DFT results

| Compound | Symmetry | System | Method | Remark | Result | measured |
|---|---|---|---|---|---|---|
| Ti2Si2S4TeSe3 | - | 2D slab | rSCAN | - | computed VBM–CBM gap 0.00 eV | - |
| Y2InAlN4 | P3m1 | - | PET-OMat-S (machine-learned potential) | - | G_Hill 33.76 GPa; VRH Young's modulus 92.39 GPa; elastic tensor component C11 166.7 GPa; elastic tensor component C12 95.74 GPa; elastic tensor component C13 91.63 GPa; elastic tensor component C33 162.8 GPa | - |
| Ge3SSeTe | Imm2 | - | revPBE | doubtful: the gap is so narrow that the bands may be inverted | me* 0.16 m_e | - |
| anti-CdCl2-type cesium oxide | - | (0001)-plane biaxial strain: -1.2% | PET-MAD-S 1.6 (machine-learned potential) | doubtful: it relaxed to a cell whose proportions differ from the given one's by over 8%; without LO-TO splitting | ω_max(Γ) 272 cm-1 | - |
| NbTa2N3 | P3 | [11-20] axis strained by -2.4%, remaining dimensions unchanged | RPBE | doubtful: the average over energy may be far from the value at the Fermi level itself, and can even change the other way | DOS within ~0.4 eV of EF 0.121 states/eV per atom | - |
| laitakarite (Bi4Se3) | R-3m | - | DFT-LDA | - | computed VBM–CBM gap 0.00 eV | - |
| ZnCdMg6S8 | Cmmm | - | MACE-MPA-0 (machine-learned potential) | - | B0 71 GPa | - |
| Hg2SeS | P-4m2 | -2.4% biaxial strain in the (100) plane | Stillinger-Weber (force field) | - | E(ε) − E(0) 8.956 meV atom⁻¹; average in-plane stress (σxx + σyy)/2 (tensile > 0) -2.245 GPa | - |
| ZrTi3O8 | P-4m2 | +3% uniaxial strain along [001], other dimensions held | GFN1-xTB (tight binding) | - | E(ε) − E(0) 3.553 meV atom⁻¹; axial stress under uniaxial loading (tensile positive) 3.365 GPa | - |
| GaScN2 | P3m1 | - | DFT (PBE) | - | elastic tensor component C33 196.9 GPa; elastic tensor component C44 52.38 GPa; VRH Poisson's ratio 0.323; speed of sound (longitudinal, polycrystalline) 7.060 km s⁻¹; S-wave velocity of the polycrystalline material 3.608 km s⁻¹; Debye temperature from elastic wave velocities 508.9 K | - |
| Mn3Bi4ScO12 | C2 | - | PBE+U | - | V/N 13.2 Å³/atom | - |
| SnZnLi3 | R3m | uniaxially strained by +3.6% along [0001] | DFT (PBE) | - | DOS within ~0.2 eV of EF 0.216 states/eV per atom; E(ε) − E(0) 5.127 meV atom⁻¹; axial stress under uniaxial loading (tensile positive) 2.557 GPa | - |
| molybdenum disulfide (MoS2) | - | 2D slab, uniaxial ε = +1.5% along the shortest lattice translation | revPBE | - | ionization potential 5.79 eV | - |
| FeKSe2 | C2/c | (001)-plane biaxial strain: +2% | SevenNet-l3i5 (machine-learned potential) | - | V/N 28.6 Å³/atom | - |
| cubic perovskite cesium tin iodide | - | [111] axis strained by +2.4%, remaining dimensions unchanged | DFT (r2SCAN) | - | mean nearest-neighbour distance 3.400 angstrom; shortest bond length from Cs to its first coordination sphere 4.414 angstrom; first-shell Cs bond distance (max.) 4.485 angstrom | - |
| barium iron tantalate (Ba2FeTaO6) | P4/mmm | uniaxially strained by -4.5% along [110] | DFT (r2SCAN) | not the ground state | V/N 13.3 Å³/atom | - |
| cubic strontium nickel tungstate | Fm-3m | - | DFT-LDA | doubtful: the run may have ended in a false, metastable or unconverged electronic or spin state | net magnetization 0.00 Bohr magnetons per atom | - |
| BiSbGa2Te6 | Pm | uniaxially strained by -2.25% along [010] | PBE+D3(BJ) | - | V/N 28.9 Å³/atom | - |
| InTlSeTe | Ima2 | (010)-plane biaxial strain: +2% | DFT (PBEsol) | doubtful | me* 0.42 m_e | - |
| BiFeSr2O6 | Fm-3m | - | DFT (PBEsol) | not the ground state | net magnetization 0.29 Bohr magnetons per atom | - |
| BaAu5 | P6/mmm | - | DFT (r2SCAN) | - | lowest optical phonon frequency at Γ (imaginary shown as negative) 49.92 cm-1 | - |
| NbVO4 | I-4m2 | without spin polarization | hybrid DFT (HSE06) | - | computed VBM–CBM gap 0.00 eV | - |
| MoAsF | R3m | - | DFT-LDA | - | V/N 15.3 Å³/atom | - |
| ZrNbCN | P4/mmm | at 8 GPa | DFT (PBEsol) | - | ΔV/V0 -2.578 % | - |
| lanthanum niobate (LaNbO4) | Pmc21 | - | DFT (PBE) | - | V/N 14.0 Å³/atom | LaNbO4 (C2/c): volume = 13.85 Å³/atom (diffraction) |
| gold(III) sulfide (Au2S3) | Fdd2 | - | PBE0@PBE | doubtful: the step to a band edge, which was taken from another method's bands, may not hold here | computed min. direct gap 1.463 eV | - |
| PbCdCs2Br6 | P4/mmm | (100)-plane biaxial strain: +3% | DFT (r2SCAN) | - | V/N 40.0 Å³/atom | - |
| RuHfSi | F-43m | - | WC | - | DOS within ~0.2 eV of EF 1.274 states/eV per atom; ⟨vF⟩ 3.056 10⁵ m/s | - |
| Sc2PBr | Fmmm | at 3 GPa | DFT (PBEsol) | - | DOS within ~0.2 eV of EF 0.569 states/eV per atom | - |
| barium hexafluorostannate (BaSnF6) | R-3 | - | DFT (r2SCAN) | - | computed min. direct gap 6.469 eV | - |
| AlNbO2Se2 | Cmmm | - | DFT (PBEsol) | - | lattice parameter along the a axis 6.154 angstrom; unit-cell edge length b 8.728 angstrom; cell length c 3.405 angstrom; theoretical density 5.627 g/cm3; mean nearest-neighbour distance 2.119 angstrom | - |
| Ta2MgSrN4 | I-4m2 | - | PET-OMat-S (machine-learned potential) | without LO-TO splitting | ω_max(Γ) 678 cm-1 | - |